Simulation summary

ordered In₀.₅Ga₀.₅As [Cm, monoclinic], (010) face, 6.2 Å slab by r²SCAN+D3(BJ) => calculated minimum vertical band gap 0.919 eV; vs measured: In0.5Ga0.5As (alloy, F-43m): band gap = 0.72 eV (polycrystal, 300 K, direct, n = 5e16 to 2.5e18 cm-3, photoconductivity)
ordered Sn₀.₅Ge₀.₅Te [Cm, monoclinic] by r²SCAN => calculated bandgap 0.3 eV
CoRh [P6̄m2, hexagonal], neutral Rh-site vacancy (VRh), in-plane strain: +2% biaxial, plane: (0001), cell size: 36 atoms, μ_Co at the Co-rich limit by PET-OMat-S (machine-learned potential) => E_f 2.1 eV
GaIn₂P₃ [Imm2, orthorhombic], (010) face, 6.1 Å slab by HSE06@PBE => calculated bandgap 1.2 eV
Si6C5Ge [P1] by GGA-PBE => lattice constant a 3.171 Å, unit-cell edge length b 5.319 Å, cell length c 8.682 Å
PbSnSeTe [R3m] by GGA-PBEsol => ΔEf -0.4 eV atom⁻¹
NiPdGeSi [P2₁/m, monoclinic], neutral Ni-site vacancy (VNi), periodic cell with 32 atoms by GGA-PBEsol => average nearest-neighbor outward relaxation at the defect site -0.103 Å, maximum host-atom displacement 0.233 Å
W5Mo [Cmmm], (010) surface, 9.0 Å film by DFT-LDA (remark: doubtful: it includes the strain energy of another functional's geometry) => surface energy per unit area 3.7 J/m2
SrCaGaTaO6 [I-4] by SevenNet-0 (machine-learned potential) => highest Γ-point phonon frequency of the simulation cell 804.5 1/cm
CoFe [Pm3̄m, cubic] by DFT-LDA => maximum spin magnetic moment on a single atom 2.609 μB; vs measured: ordered moment = 2.9 μB (for Fe)
NbGe2 [I4/mmm], (001) surface, 12.7 Å film by GGA-PBEsol => workfunction 4.2 eV
MgCo3O4 [P2/m] by GGA-PBEsol => density of states N(E) averaged over approximately EF ± 0.4 eV 0.722 states/eV per atom, maximum spin magnetic moment on a single atom 2.353 μB
Sr2PdO3 [Immm], (010) surface, 7.9 Å film by DFT-LDA (remark: doubtful: it includes the strain energy of another functional's geometry) => surface energy per unit area 1.4 J/m2
PtPb4 [Ccce] by PET-OMAD-S (machine-learned potential) => ΔEf -0.1 eV atom⁻¹
Mo₂WGe₄Si₂ [C2/m, monoclinic] by SevenNet-l3i5 (machine-learned potential) (remark: without LO-TO splitting) => ω_max(Γ) 384 1/cm
ordered Ga₀.₅Al₀.₅N [P3m1, trigonal], (112̄0) face, 6.3 Å slab by PET-OMat-S (machine-learned potential) => surface energy per unit area 1.9 J/m2
NbHfO₄ [I4₁/a, tetragonal], (001) face, 10.4 Å slab by WC (remark: doubtful: it includes the strain energy of another functional's geometry) => surface energy per unit area 1.3 J/m2
O3-ScNaO₂, neutral Na-site vacancy (VNa), periodic cell with 28 atoms by GGA-PBE => calculated largest eigenvalue gap in the neighborhood of the Fermi level 4.231 eV, calculated ε(lowest unoccupied) − ε(highest occupied) 0.000 eV
M'-gadolinium orthotantalate, Zr incorporated on the Ta sublattice (ZrTa), substitution level 1/4 by GGA-PBEsol => lattice constant a 5.182 Å, unit-cell edge length b 5.454 Å, cell length c 5.340 Å, ⟨dNN⟩ (dopant site, 6-fold coordination) 2.118 Å, volumetric strain based on volume per atom 0.348 %
Al2NP [R3m], O substituting for N, 12.5% O by rVV10 => calculated ε(lowest unoccupied) − ε(highest occupied) 0.000 eV
Si2CO6 [C2] by HSE06@PBE => calculated largest eigenvalue gap in the neighborhood of the Fermi level 8.444 eV, calculated ε(lowest unoccupied) − ε(highest occupied) 8.444 eV
AlCuNi [P3m1, trigonal] by GGA-PBEsol => density of states N(E) averaged over approximately EF ± 0.2 eV 0.540 states/eV per atom, average Fermi velocity 4.847 10⁵ m/s
ordered Si₀.₇₅Ge₀.₂₅C [P4̄3m, cubic], Li incorporated on the Ge sublattice (LiGe), substitution level 1/4 by PET-OMat-S+D3(BJ) (machine-learned potential) => substitution energy 4.2 eV
hexagonal gallium monotelluride [P6₃/mmc, hexagonal], ultrathin sheet, number of layers: 1 by DFT-LDA => energy of cleavage 0.2 J/m2
RuTiSn₂Ba₄O₁₂ [I4/mmm, tetragonal] by r²SCAN => calculated bandgap 0.0 eV
CdZnAl3GaO8 [R3m] by LAK (remark: doubtful: it includes the strain energy of another functional's geometry) => enthalpy of mixing ΔH_mix from the F4̄3m end members CdZnGa₄O₈ and CdZnAl₄O₈ 3.513 meV per atom
MnThSe₃ [Cmcm, orthorhombic] by r²SCAN (remark: not the ground state) => density of states N(E) averaged over approximately EF ± 0.4 eV 0.026 states/eV per atom, spin polarization ratio near the Fermi energy -1.02 %, maximum spin magnetic moment on a single atom 4.356 μB
ordered Hf₀.₈Ti₀.₂C [C2/m, monoclinic], Sc incorporated on the Hf sublattice (ScHf) (site 2 of 2), substitution level 1/12 by GGA-PBEsol => substitution energy 1.1 eV
Ga4TeS3Se2 [P1] by GGA-PBEsol => density 4.579 g/cc, mean nearest-neighbor separation 2.375 Å, lattice constant a 6.579 Å, unit-cell edge length b 6.671 Å, cell length c 7.269 Å, mean bond length at the S site for 3-fold coordination 2.365 Å
sphalerite (zinc monosulfide), (110) face, 3.8 Å slab by PBE0@PBE => electron affinity (EA) 2.6 eV; vs measured: electron affinity = 3.8 eV ((110) face, photoemission ionisation energy minus band gap)
silicon(IV) oxide [P1, triclinic], neutral O self-interstitial (Oᵢ), periodic cell with 24 atoms by HSE06@PBE => calculated largest eigenvalue gap in the neighborhood of the Fermi level 7.127 eV, calculated ε(lowest unoccupied) − ε(highest occupied) 7.127 eV; vs measured: undoped SiO2 (amorphous, fused silica): band gap = 9.0 eV (298 K)
indium monophosphide, Cd incorporated on the In sublattice (CdIn), substitution level 1/16 by GGA-PBEsol (remark: doubtful) => substitution energy 0.9 eV